Relaxed structures from a DFT study of Pt on B's site in BN (F-43m)

They can include metastable forms and reference structures, such as a clean host or a free molecule. Learned potentials proposed many of the starting structures, and made any amorphous part.

A periodic cell (B139N140Pt, charge +2, atomic moments summing to 0.9 μB), relaxed in r2SCAN:
280
Lattice="0 -10.829 -7.2194 10.829 7.2194 0 7.2194 0 10.829" pbc="T T T"
N 2.737 -8.094 -6.31
N 1.053 -9.777 -6.161
N 9.778 -4.663 -6.162
B 3.634 -9.02 -5.405
B 1.813 -7.197 -5.408
B 5.415 -7.22 -5.415
B 7.197 -5.419 -5.407
B 8.965 -3.597 -5.36
B 10.817 -1.745 -5.358
N 2.736 -9.921 -4.484
N 0.908 -8.093 -4.486
N 4.519 -8.121 -4.508
N 2.713 -6.313 -4.512
N 6.313 -6.319 -4.509
N 4.515 -4.512 -4.514
N 8.095 -4.517 -4.487
N 6.314 -2.703 -4.511
N 9.924 -2.705 -4.51
B 1.811 -9.017 -3.589
B 3.614 -7.217 -3.609
B 7.219 -7.222 -3.606
B 1.807 -5.418 -3.611
B 5.413 -5.414 -3.608
B 9.018 -5.42 -3.589
B 3.617 -3.615 -3.615
B 7.201 -3.602 -3.593
B 10.827 -3.608 -3.597
B 9.012 -1.793 -3.596
B 10.821 0.019 -3.591
N 2.709 -8.117 -2.705
N 6.32 -8.123 -2.705
N 4.514 -6.318 -2.71
N 8.121 -6.32 -2.702
N 2.716 -4.523 -2.713
N 6.315 -4.51 -2.705
N 9.925 -4.511 -2.707
N 4.524 -2.715 -2.712
N 8.117 -2.703 -2.704
N 11.728 -2.705 -2.709
N 6.315 -0.902 -2.706
N 9.921 -0.897 -2.704
N 8.117 0.903 -2.705
N 11.73 0.909 -2.701
B 3.608 -9.023 -1.808
B 5.417 -7.215 -1.811
B 3.617 -5.422 -1.805
B 7.22 -5.41 -1.806
B 10.831 -5.414 -1.802
B 1.824 -3.643 -1.811
B 5.421 -3.615 -1.801
B 9.022 -3.605 -1.8
B 12.63 -3.611 -1.807
B 3.643 -1.824 -1.812
B 7.217 -1.801 -1.798
B 10.824 -1.801 -1.801
B 5.419 0 -1.804
B 9.017 0.002 -1.799
B 12.631 0.003 -1.801
B 7.215 1.802 -1.806
B 10.825 1.802 -1.8
N 1.129 -1.133 -1.063
N 4.508 -8.115 -0.912
N 8.127 -8.123 -0.902
N 2.706 -6.315 -0.903
N 6.322 -6.31 -0.912
N 9.928 -6.316 -0.904
N 4.526 -4.525 -0.902
N 8.123 -4.51 -0.904
N 11.73 -4.511 -0.905
N 2.762 -2.762 -0.906
N 6.318 -2.709 -0.9
N 9.925 -2.704 -0.903
N 13.526 -2.705 -0.913
N 4.518 -0.908 -0.901
N 8.119 -0.901 -0.899
N 11.726 -0.899 -0.904
N 6.315 0.901 -0.901
N 9.922 0.904 -0.9
N 8.118 2.704 -0.903
N 11.734 2.704 -0.9
N 9.93 4.504 -0.898
B 5.404 -9.011 -0.027
B 3.605 -7.214 -0.004
B 7.226 -7.196 -0.023
B 5.423 -5.415 -0.003
B 9.029 -5.408 -0.003
B 12.631 -5.415 -0.005
B 3.641 -3.64 0.007
B 7.223 -3.608 0.003
B 10.828 -3.606 -0.002
B 14.415 -3.612 -0.024
B 1.892 -1.894 0.008
B 5.423 -1.81 0.007
B 9.023 -1.803 0.003
B 12.624 -1.801 -0.006
B 3.63 -0.008 0.005
B 7.219 -0.001 0.004
B 10.824 0.001 0.002
B 5.416 1.801 -0.001
B 9.019 1.799 0.001
B 12.635 1.8 0.005
B 7.2 3.591 -0.007
B 10.832 3.59 0.006
B 8.962 5.353 -0.004
N 6.306 -8.078 0.863
N 4.507 -6.307 0.897
N 8.126 -6.312 0.898
N 11.731 -6.315 0.899
N 2.712 -4.518 0.907
N 6.322 -4.514 0.903
N 9.928 -4.508 0.899
N 13.531 -4.511 0.897
N 4.522 -2.717 0.909
N 8.123 -2.707 0.904
N 11.73 -2.704 0.899
N 15.299 -2.692 0.862
N 2.721 -0.912 0.906
N 6.319 -0.905 0.907
N 9.925 -0.901 0.903
N 13.523 -0.893 0.895
N 4.515 0.899 0.906
N 8.12 0.902 0.905
N 11.727 0.904 0.903
N 6.311 2.701 0.903
N 9.924 2.704 0.906
N 8.092 4.484 0.91
N 11.737 4.498 0.906
B 7.205 -8.943 1.743
B 16.162 -3.594 1.742
B 5.398 -7.186 1.796
B 9.034 -7.204 1.794
B 7.224 -5.408 1.803
B 10.831 -5.408 1.798
B 5.424 -3.615 1.811
B 9.027 -3.607 1.804
B 12.627 -3.607 1.799
B 3.629 -1.819 1.818
B 7.224 -1.807 1.809
B 10.827 -1.803 1.804
B 14.404 -1.785 1.795
B 5.422 -0.006 1.81
B 9.024 -0.002 1.807
B 12.624 0.007 1.805
B 7.216 1.798 1.807
B 10.828 1.8 1.809
B 14.436 1.807 1.81
B 9.016 3.586 1.814
B 12.644 3.593 1.818
B 1.865 -0.013 1.862
B 10.839 5.355 1.862
N 6.088 -9.696 2.539
N 8.118 -8.115 2.708
N 6.315 -6.312 2.706
N 9.931 -6.313 2.703
N 4.514 -4.514 2.711
N 8.125 -4.512 2.707
N 11.732 -4.509 2.704
N 15.334 -4.506 2.709
N 6.322 -2.711 2.711
N 9.928 -2.706 2.707
N 13.53 -2.702 2.704
N 4.519 -0.908 2.714
N 8.124 -0.904 2.71
N 11.729 -0.9 2.707
N 15.287 -0.847 2.701
N 6.319 0.899 2.711
N 9.926 0.902 2.709
N 13.521 0.916 2.709
N 8.118 2.7 2.711
N 11.729 2.706 2.713
N 9.919 4.485 2.735
N 13.54 4.507 2.712
N 11.731 6.316 2.711
B 9.087 -8.963 3.605
B 7.216 -7.201 3.611
B 10.849 -7.199 3.602
B 5.412 -5.409 3.614
B 9.028 -5.409 3.606
B 12.633 -5.41 3.605
B 7.223 -3.611 3.611
B 10.829 -3.607 3.605
B 14.419 -3.602 3.61
B 5.422 -1.812 3.614
B 9.026 -1.806 3.61
B 12.627 -1.799 3.61
B 16.155 -1.716 3.613
B 3.631 -0.008 3.629
B 7.223 -0.005 3.611
B 10.828 0.001 3.611
B 14.408 0.031 3.614
B 5.422 1.802 3.614
B 9.025 1.799 3.613
B 12.628 1.808 3.615
B 10.833 3.593 3.628
B 14.443 3.604 3.616
B 12.644 5.404 3.623
N 8.123 -6.316 4.511
N 11.739 -6.31 4.51
N 6.318 -4.513 4.514
N 9.93 -4.513 4.508
N 13.534 -4.509 4.512
N 4.514 -2.711 4.515
N 8.125 -2.709 4.514
N 11.732 -2.706 4.509
N 15.328 -2.699 4.512
N 6.32 -0.906 4.516
N 9.928 -0.902 4.513
N 13.529 -0.894 4.513
N 17.139 -0.888 4.512
N 4.52 0.901 4.52
N 8.123 0.9 4.514
N 11.729 0.904 4.515
N 15.334 0.911 4.516
N 9.927 2.701 4.518
N 13.535 2.707 4.515
N 11.733 4.51 4.515
N 13.54 6.314 4.515
B 7.217 -5.415 5.413
B 10.834 -5.41 5.411
B 5.413 -3.613 5.415
B 9.027 -3.615 5.407
B 12.63 -3.605 5.415
B 7.221 -1.809 5.412
B 10.833 -1.805 5.408
B 14.421 -1.791 5.423
B 5.42 -0.004 5.416
B 9.027 -0.001 5.412
B 12.632 0.004 5.414
B 16.23 0.017 5.426
B 7.225 1.805 5.412
B 10.831 1.804 5.416
B 14.434 1.809 5.42
B 9.029 3.608 5.416
B 12.636 3.608 5.418
B 14.441 5.407 5.416
N 8.124 -4.523 6.309
N 6.317 -2.71 6.318
N 9.934 -2.715 6.308
N 8.125 -0.906 6.319
N 11.739 -0.902 6.31
N 15.335 -0.898 6.32
N 6.32 0.903 6.319
N 9.929 0.901 6.319
N 13.533 0.905 6.319
N 17.141 0.906 6.321
N 11.732 2.708 6.317
N 15.339 2.709 6.32
N 13.536 4.511 6.318
N 15.342 6.315 6.317
B 7.216 -3.635 7.199
B 9.038 -1.82 7.193
B 12.636 -1.803 7.218
B 7.222 -0.002 7.211
B 10.852 0.001 7.2
B 14.432 0.005 7.224
B 9.036 1.811 7.213
B 12.636 1.808 7.218
B 16.235 1.805 7.222
B 10.833 3.614 7.215
B 14.435 3.607 7.218
B 16.236 5.404 7.213
N 8.136 -2.751 8.085
N 6.325 -0.896 8.133
N 9.969 -0.918 8.086
N 8.116 0.894 8.134
N 11.735 0.903 8.12
N 9.929 2.708 8.121
N 13.536 2.708 8.121
N 17.143 2.703 8.121
N 15.34 4.512 8.123
B 7.234 -1.888 8.965
B 9.105 -0.017 8.966
B 10.843 1.813 9.014
B 12.633 3.611 9.017
B 16.234 3.595 9.016
B 14.424 5.408 9.013
N 9.935 0.896 9.93
N 11.734 2.709 9.924
N 13.533 4.512 9.923
Pt 7.218 0.004 10.736

A periodic cell (B63N64Pt, charge +3), relaxed in HSE06:
128
Lattice="-7.2194 0 7.2194 0 7.2194 7.2194 -7.2194 7.2194 0" pbc="T T T"
B -1.875 1.872 0.011
B -3.612 3.609 0.009
B -5.348 5.347 0.011
Pt -7.222 7.219 0.045
B -3.625 1.816 1.814
B -5.407 3.598 1.814
B -1.818 3.621 1.814
B -3.6 5.403 1.815
B -1.884 0.018 1.874
B -0.018 1.881 1.875
B -7.207 5.337 1.875
B -5.34 7.201 1.874
N -2.711 2.708 2.705
N -4.514 4.511 2.705
N -6.322 6.319 2.705
N -8.121 8.119 2.705
B -3.615 0.015 3.612
B -5.407 1.815 3.596
B -1.819 1.816 3.62
B -7.209 3.606 3.613
B -3.612 3.609 3.608
B -0.016 3.613 3.613
B -9.03 5.411 3.633
B -5.406 5.402 3.62
B -1.817 5.404 3.597
B -7.222 7.219 3.627
B -3.609 7.204 3.613
B -5.415 9.027 3.633
N -4.513 2.709 4.507
N -6.317 4.512 4.51
N -2.712 4.51 4.507
N -8.124 6.317 4.511
N -4.515 6.314 4.509
N -9.928 8.124 4.51
N -6.32 8.121 4.511
N -8.127 9.926 4.51
B -5.354 0.024 5.347
B -7.201 1.867 5.346
B -0.023 5.353 5.347
B -1.87 7.196 5.347
B -3.6 1.816 5.402
B -9.029 3.626 5.416
B -5.406 3.621 5.402
B -1.818 3.598 5.402
B -10.814 5.412 5.416
B -7.218 5.418 5.418
B -3.625 5.403 5.402
B -9.023 7.222 5.418
B -5.421 7.215 5.418
B -7.225 9.02 5.419
B -3.63 9.027 5.416
B -5.415 10.812 5.416
N -6.319 2.711 6.314
N -8.123 4.513 6.315
N -4.515 4.512 6.311
N -9.928 6.318 6.316
N -6.32 6.316 6.315
N -2.715 6.316 6.314
N -11.729 8.123 6.313
N -8.125 8.122 6.315
N -4.516 8.12 6.315
N -9.929 9.926 6.311
N -6.321 9.925 6.316
N -8.124 11.728 6.314
B -5.346 1.875 7.19
B -7.221 3.628 7.218
B -3.612 3.61 7.198
B -1.878 5.344 7.19
B -9.022 5.418 7.222
B -5.421 5.418 7.216
B -10.813 7.22 7.218
B -7.222 7.219 7.219
B -3.632 7.218 7.218
B -9.023 9.02 7.217
B -5.421 9.02 7.223
B -7.223 10.81 7.219
N -8.122 2.709 8.117
N -9.928 4.512 8.121
N -6.319 4.514 8.119
N -11.73 6.318 8.118
N -8.124 6.317 8.12
N -4.517 6.316 8.12
N -9.928 8.122 8.12
N -6.32 8.121 8.12
N -2.714 8.12 8.117
N -8.125 9.925 8.12
N -4.515 9.927 8.121
N -11.709 9.951 8.133
N -9.954 11.707 8.133
N -6.322 11.729 8.117
N -13.358 8.298 8.285
N -8.304 13.359 8.286
B -5.417 3.632 9.029
B -7.226 5.419 9.02
B -3.636 5.413 9.03
B -9.022 7.216 9.021
B -5.421 7.223 9.02
B -10.808 9.025 9.029
B -7.218 9.02 9.021
B -9.028 10.806 9.03
N -8.127 4.512 9.924
N -9.929 6.314 9.924
N -6.32 6.317 9.923
N -8.124 8.121 9.923
N -4.515 8.124 9.924
N -9.927 9.925 9.928
N -6.317 9.927 9.924
N -11.736 11.732 9.928
N -11.708 8.129 9.951
N -13.532 9.953 9.951
N -8.132 11.705 9.951
N -9.955 13.528 9.951
B -5.417 5.414 10.813
B -7.222 7.219 10.809
B -9.027 9.024 10.813
B -10.831 10.829 10.832
N -8.125 6.316 11.723
N -9.947 8.128 11.712
N -6.319 8.123 11.723
N -11.734 9.927 11.733
N -8.13 9.944 11.712
N -13.533 11.714 11.713
N -9.93 11.731 11.734
N -11.716 13.53 11.712
N -8.271 8.266 13.378
N -13.391 13.392 13.379
N -9.948 9.946 13.533
N -11.714 11.712 13.533

A periodic cell (B63N64Pt, charge +2, net moment 1 μB), relaxed in HSE06 with forces of up to 0.11 eV/Å left:
128
Lattice="-7.2194 0 7.2194 0 7.2194 7.2194 -7.2194 7.2194 0" pbc="T T T"
B -1.887 1.886 0.006
B -3.612 3.609 0.007
B -5.338 5.333 0.006
B -3.624 1.812 1.817
B -5.409 3.596 1.818
B -1.815 3.623 1.817
B -3.6 5.407 1.817
B -1.864 0.013 1.855
B -0.015 1.864 1.856
B -7.209 5.356 1.856
B -5.36 7.205 1.856
N -2.712 2.709 2.71
N -4.512 4.51 2.711
N -6.321 6.317 2.705
N -8.123 8.121 2.705
B -3.609 0.007 3.608
B -5.412 1.81 3.612
B -1.815 1.812 3.619
B -7.215 3.613 3.608
B -3.612 3.609 3.614
B -0.009 3.607 3.608
B -9.027 5.413 3.622
B -5.41 5.407 3.618
B -1.812 5.41 3.612
B -7.222 7.219 3.619
B -3.615 7.212 3.608
B -5.417 9.025 3.622
N -4.515 2.707 4.514
N -6.319 4.514 4.511
N -2.71 4.512 4.514
N -8.124 6.317 4.51
N -4.516 6.316 4.511
N -9.928 8.122 4.511
N -6.32 8.121 4.51
N -8.125 9.925 4.511
B -3.603 1.81 5.408
B -7.234 1.878 5.36
B -9.036 3.631 5.413
B -5.412 3.62 5.408
B -1.813 3.599 5.408
B -10.811 5.406 5.414
B -7.22 5.418 5.418
B -3.622 5.409 5.408
B -12.566 7.208 5.362
B -9.023 7.221 5.418
B -5.421 7.218 5.418
B -1.878 7.23 5.362
B -7.223 9.02 5.418
B -3.633 9.033 5.414
B -5.409 10.808 5.413
B -7.21 12.56 5.361
N -6.325 2.714 6.318
N -8.126 4.516 6.316
N -4.516 4.513 6.314
N -9.925 6.316 6.316
N -6.32 6.318 6.316
N -2.715 6.322 6.318
N -11.729 8.116 6.318
N -8.124 8.121 6.316
N -4.518 8.123 6.316
N -9.928 9.925 6.314
N -6.318 9.922 6.316
N -8.119 11.724 6.317
B -5.36 1.863 7.205
B -7.226 3.627 7.223
B -3.612 3.61 7.206
B -9.024 5.417 7.226
B -5.421 5.419 7.219
B -1.864 5.356 7.205
B -10.815 7.215 7.223
B -7.222 7.219 7.222
B -3.629 7.224 7.223
B -9.023 9.02 7.219
B -5.419 9.021 7.226
B -7.218 10.811 7.223
N -8.129 2.72 8.122
N -9.928 4.514 8.127
N -6.321 4.516 8.122
N -11.723 6.312 8.122
N -8.124 6.317 8.123
N -4.518 6.318 8.122
N -9.926 8.12 8.122
N -6.32 8.121 8.123
N -2.72 8.127 8.122
N -11.713 9.948 8.126
N -8.123 9.922 8.122
N -4.516 9.925 8.127
N -9.95 11.71 8.126
N -6.314 11.718 8.122
N -13.39 8.273 8.267
N -8.272 13.385 8.267
B -5.417 3.626 9.027
B -7.225 5.419 9.027
B -3.628 5.414 9.026
B -9.023 7.216 9.026
B -5.421 7.222 9.026
B -10.815 9.024 9.026
B -7.218 9.019 9.026
B -9.027 10.812 9.027
N -8.126 4.516 9.932
N -9.926 6.315 9.931
N -6.32 6.318 9.929
N -11.715 8.125 9.942
N -8.123 8.121 9.929
N -4.518 8.123 9.932
N -13.536 9.946 9.942
N -9.929 9.927 9.922
N -6.318 9.922 9.932
N -11.734 11.731 9.922
N -8.127 11.712 9.942
N -9.947 13.533 9.941
B -5.412 5.409 10.812
B -7.222 7.219 10.826
B -9.032 9.03 10.812
B -10.832 10.829 10.827
N -8.117 6.323 11.744
N -9.959 8.132 11.703
N -6.327 8.115 11.745
N -11.736 9.925 11.726
N -8.134 9.958 11.703
N -13.53 11.7 11.703
N -9.927 11.734 11.726
N -11.704 13.526 11.703
N -8.338 8.339 13.384
N -13.326 13.32 13.385
N -9.966 9.964 13.534
N -11.697 11.694 13.534
Pt -7.223 7.218 14.369

A periodic cell (B63N64Pt, charge +1, net moment 2 μB), relaxed in HSE06:
128
Lattice="-7.2194 0 7.2194 0 7.2194 7.2194 -7.2194 7.2194 0" pbc="T T T"
B -3.61 3.609 0.004
Pt -7.219 7.219 0.028
B -3.62 1.807 1.812
B -5.412 3.599 1.812
B -1.808 3.619 1.812
B -3.599 5.411 1.812
N -2.707 2.707 2.705
N -4.512 4.511 2.705
N -6.324 6.323 2.692
N -8.115 8.115 2.692
B -3.611 0 3.612
B -5.413 1.806 3.613
B -1.806 1.806 3.608
B -7.219 3.608 3.612
B -3.61 3.609 3.61
B 0 3.61 3.612
B -9.029 5.409 3.623
B -5.413 5.412 3.607
B -1.806 5.413 3.613
B -7.219 7.219 3.608
B -3.608 7.218 3.612
B -5.41 9.029 3.623
N -4.511 2.707 4.51
N -6.317 4.515 4.506
N -2.708 4.511 4.51
N -8.121 6.317 4.507
N -4.516 6.316 4.506
N -9.923 8.121 4.506
N -6.317 8.121 4.507
N -8.121 9.922 4.506
B -3.599 1.807 5.407
B -7.235 1.861 5.377
B -9.031 3.625 5.414
B -5.412 3.62 5.407
B -1.807 3.599 5.407
B -10.813 5.407 5.414
B -7.218 5.418 5.413
B -3.62 5.411 5.407
B -12.578 7.204 5.377
B -9.02 7.22 5.413
B -5.418 7.218 5.413
B -1.861 7.233 5.377
B -7.22 9.02 5.413
B -3.625 9.031 5.414
B -5.408 10.813 5.414
B -7.204 12.577 5.377
N -6.316 2.719 6.315
N -8.122 4.516 6.314
N -4.514 4.514 6.31
N -9.922 6.316 6.314
N -6.318 6.318 6.314
N -2.72 6.316 6.315
N -11.719 8.122 6.315
N -8.12 8.12 6.314
N -4.517 8.122 6.314
N -9.924 9.924 6.31
N -6.316 9.921 6.314
N -8.122 11.718 6.315
B -5.344 1.874 7.215
B -7.219 3.624 7.219
B -3.61 3.609 7.211
B -1.875 5.344 7.215
B -9.021 5.417 7.223
B -5.417 5.417 7.217
B -10.814 7.219 7.219
B -7.219 7.219 7.22
B -3.624 7.218 7.219
B -9.021 9.021 7.217
B -5.417 9.021 7.223
B -7.22 10.814 7.219
N -8.121 2.719 8.12
N -9.924 4.514 8.124
N -6.316 4.517 8.122
N -11.719 6.317 8.12
N -8.12 6.317 8.122
N -4.517 6.315 8.122
N -9.922 8.122 8.122
N -6.318 8.12 8.122
N -2.72 8.12 8.12
N -8.123 9.921 8.122
N -4.514 9.924 8.124
N -11.695 9.962 8.122
N -9.963 11.695 8.122
N -6.318 11.718 8.12
N -13.327 8.329 8.271
N -8.331 13.328 8.271
B -5.407 3.627 9.028
B -7.22 5.418 9.027
B -3.627 5.407 9.028
B -9.02 7.218 9.027
B -5.418 7.22 9.027
B -10.811 9.031 9.028
B -7.218 9.02 9.027
B -9.031 10.811 9.028
B -7.202 1.867 9.066
B -12.571 7.234 9.065
B -1.867 7.203 9.065
B -7.236 12.57 9.066
N -8.121 4.515 9.93
N -9.923 6.316 9.93
N -6.317 6.317 9.929
N -8.121 8.121 9.929
N -4.516 8.121 9.93
N -9.926 9.925 9.927
N -6.317 9.922 9.93
N -11.732 11.732 9.927
N -11.702 8.128 9.951
N -13.53 9.956 9.951
N -8.128 11.701 9.951
N -9.956 13.529 9.951
B -5.41 5.41 10.819
B -7.219 7.219 10.832
B -9.028 9.028 10.819
B -10.829 10.828 10.83
N -8.116 6.322 11.743
N -9.952 8.128 11.708
N -6.323 8.116 11.743
N -11.731 9.926 11.73
N -8.128 9.951 11.708
N -13.53 11.705 11.708
N -9.927 11.731 11.73
N -11.706 13.529 11.708
N -8.317 8.315 13.392
N -13.342 13.342 13.392
N -9.96 9.96 13.536
N -11.698 11.697 13.536
B -9.09 9.09 14.435
B -12.567 12.567 14.435

A periodic cell (B63N64Pt, net moment 3 μB), relaxed in HSE06:
128
Lattice="-7.2194 0 7.2194 0 7.2194 7.2194 -7.2194 7.2194 0" pbc="T T T"
Pt -7.218 7.219 0.005
B -3.612 1.805 1.807
B -5.413 3.606 1.807
N -2.706 2.707 2.706
N -4.511 4.512 2.707
N -6.319 6.32 2.712
N -8.118 8.119 2.712
B -5.413 1.805 3.609
B -7.22 3.61 3.612
B -3.608 3.61 3.611
B -9.028 5.409 3.624
B -5.413 5.414 3.614
B -10.828 7.218 3.612
B -7.218 7.219 3.615
B -3.608 7.221 3.612
B -9.024 9.025 3.614
B -5.408 9.029 3.623
B -7.217 10.829 3.612
N -4.511 2.707 4.512
N -6.315 4.513 4.513
N -2.706 4.513 4.512
N -8.121 6.316 4.514
N -4.512 6.316 4.513
N -9.924 8.123 4.513
N -6.315 8.123 4.514
N -8.122 9.926 4.513
B -9.029 3.622 5.411
B -5.413 3.613 5.415
B -10.816 5.409 5.411
B -7.217 5.415 5.417
B -3.612 5.414 5.415
B -9.023 7.22 5.417
B -5.414 7.218 5.417
B -10.825 9.025 5.415
B -7.219 9.024 5.417
B -3.621 9.03 5.412
B -9.024 10.826 5.415
B -5.408 10.817 5.411
N -6.319 2.714 6.319
N -8.121 4.515 6.316
N -4.512 4.513 6.315
N -9.923 6.316 6.316
N -6.316 6.317 6.317
N -2.712 6.32 6.319
N -11.724 8.119 6.319
N -8.12 8.121 6.317
N -4.514 8.123 6.316
N -9.924 9.926 6.315
N -6.315 9.924 6.316
N -8.118 11.725 6.319
B -10.828 3.61 7.218
B -7.218 3.614 7.221
B -9.023 5.415 7.222
B -5.414 5.415 7.22
B -10.823 7.22 7.221
B -7.218 7.219 7.221
B -3.613 7.219 7.221
B -9.023 9.024 7.22
B -5.414 9.024 7.222
B -12.586 9.071 7.24
B -10.828 10.829 7.221
B -7.218 10.825 7.221
B -9.07 12.587 7.24
N -8.118 2.714 8.118
N -9.925 4.513 8.123
N -6.315 4.515 8.122
N -11.724 6.319 8.118
N -8.12 6.318 8.121
N -4.514 6.316 8.122
N -9.923 8.123 8.122
N -6.316 8.121 8.121
N -2.712 8.119 8.118
N -8.121 9.924 8.122
N -4.512 9.926 8.123
N -11.698 9.959 8.125
N -9.958 11.699 8.125
N -6.318 11.725 8.118
N -13.337 8.32 8.319
N -8.319 13.337 8.321
B -9.023 3.613 9.026
B -5.408 3.622 9.032
B -10.825 5.414 9.026
B -7.219 5.415 9.025
B -3.621 5.41 9.031
B -9.022 7.219 9.025
B -5.414 7.22 9.025
B -10.815 9.029 9.031
B -7.217 9.024 9.025
B -9.028 10.816 9.031
B -12.586 7.24 9.072
B -14.416 9.072 9.072
B -7.24 12.586 9.073
B -9.071 14.418 9.073
N -8.122 4.513 9.926
N -9.924 6.316 9.926
N -6.315 6.316 9.924
N -8.121 8.123 9.924
N -4.512 8.123 9.926
N -9.925 9.927 9.927
N -6.315 9.925 9.926
N -11.73 11.731 9.927
N -11.697 8.124 9.959
N -13.533 9.96 9.959
N -8.123 11.698 9.959
N -9.959 13.533 9.959
B -9.023 5.414 10.828
B -5.408 5.409 10.819
B -7.218 7.219 10.826
B -9.028 9.03 10.819
B -10.828 10.829 10.831
N -8.118 6.32 11.725
N -9.957 8.125 11.7
N -6.319 8.119 11.725
N -11.73 9.927 11.731
N -8.123 9.958 11.7
N -13.532 11.7 11.7
N -9.926 11.731 11.731
N -11.699 13.533 11.7
B -9.069 7.242 12.589
B -7.241 9.071 12.589
B -14.414 12.588 12.589
B -12.587 14.416 12.589
N -8.315 8.317 13.342
N -13.34 13.341 13.342
N -9.958 9.959 13.534
N -11.698 11.699 13.534
B -9.07 9.072 14.415
B -12.585 12.586 14.416

A periodic cell (B63N64Pt, charge -1, net moment 2 μB), relaxed in HSE06:
128
Lattice="-7.2194 0 7.2194 0 7.2194 7.2194 -7.2194 7.2194 0" pbc="T T T"
N -2.707 2.707 2.709
N -4.512 4.511 2.709
N -6.32 6.319 2.711
N -8.119 8.118 2.71
B -3.61 3.609 3.614
B -5.417 5.416 3.611
B -7.219 7.219 3.607
B -9.021 9.021 3.61
N -4.514 2.706 4.516
N -6.317 4.514 4.513
N -2.706 4.513 4.516
N -8.122 6.316 4.513
N -4.514 6.317 4.512
N -9.924 8.121 4.512
N -6.316 8.122 4.513
N -8.122 9.924 4.513
B -5.419 3.61 5.419
B -7.22 5.414 5.415
B -3.611 5.418 5.419
B -9.024 7.218 5.415
B -5.415 7.22 5.415
B -10.828 9.02 5.419
B -7.218 9.023 5.415
B -9.02 10.827 5.419
N -6.324 2.717 6.321
N -8.124 4.516 6.316
N -4.514 4.514 6.316
N -9.922 6.314 6.316
N -6.318 6.317 6.317
N -2.717 6.323 6.321
N -11.721 8.114 6.32
N -8.121 8.12 6.317
N -4.517 8.123 6.316
N -9.924 9.924 6.316
N -6.314 9.921 6.316
N -8.115 11.72 6.321
B -7.223 3.613 7.224
B -9.025 5.413 7.223
B -5.415 5.415 7.222
B -10.826 7.215 7.224
B -7.219 7.219 7.222
B -3.612 7.223 7.224
B -9.024 9.023 7.222
B -5.414 9.024 7.223
B -12.602 9.056 7.247
B -10.829 10.828 7.223
B -7.215 10.825 7.224
B -9.056 12.6 7.247
N -8.123 2.722 8.122
N -9.924 4.514 8.127
N -6.317 4.516 8.124
N -11.716 6.314 8.122
N -8.121 6.317 8.123
N -4.516 6.316 8.123
N -9.922 8.121 8.123
N -6.318 8.12 8.123
N -2.722 8.123 8.122
N -8.122 9.921 8.123
N -4.514 9.923 8.127
N -11.702 9.955 8.123
N -9.956 11.701 8.123
N -6.315 11.715 8.122
N -13.359 8.301 8.304
N -8.299 13.354 8.305
B -9.021 3.614 9.027
B -10.824 5.416 9.027
B -7.219 5.415 9.029
B -9.024 7.219 9.029
B -5.415 7.219 9.029
B -10.821 9.027 9.03
B -7.219 9.023 9.029
B -3.614 9.022 9.027
B -12.63 10.836 9.03
B -9.027 10.821 9.03
B -5.417 10.824 9.027
B -10.837 12.63 9.03
B -12.605 7.24 9.05
B -14.416 9.054 9.051
B -7.241 12.603 9.051
B -9.053 14.416 9.051
N -8.122 4.515 9.929
N -9.923 6.316 9.929
N -6.316 6.315 9.926
N -8.123 8.122 9.926
N -4.515 8.122 9.929
N -9.928 9.928 9.923
N -6.316 9.923 9.929
N -11.73 11.729 9.923
N -11.705 8.122 9.951
N -13.535 9.954 9.952
N -8.123 11.703 9.952
N -9.954 13.534 9.952
B -9.019 5.418 10.836
B -10.833 7.225 10.827
B -7.219 7.219 10.837
B -12.63 9.028 10.835
B -9.032 9.032 10.82
B -5.419 9.019 10.836
B -14.432 10.824 10.827
B -10.829 10.828 10.828
B -7.226 10.833 10.827
B -12.626 12.625 10.82
B -9.028 12.629 10.835
B -10.825 14.432 10.827
N -8.115 6.323 11.732
N -9.967 8.127 11.692
N -6.323 8.115 11.732
N -11.733 9.925 11.726
N -8.127 9.967 11.691
N -13.53 11.691 11.692
N -9.926 11.732 11.726
N -11.692 13.529 11.693
B -9.071 7.265 12.606
B -10.841 9.036 12.631
B -7.265 9.072 12.605
B -12.622 10.817 12.631
B -9.036 10.84 12.631
B -14.393 12.585 12.606
B -10.817 12.621 12.631
B -12.587 14.393 12.606
N -8.373 8.377 13.345
N -13.286 13.281 13.347
N -9.975 9.975 13.538
N -11.683 11.683 13.538
Pt -7.22 7.22 14.335
B -9.075 9.076 14.419
B -10.829 10.829 14.436
B -12.583 12.581 14.419
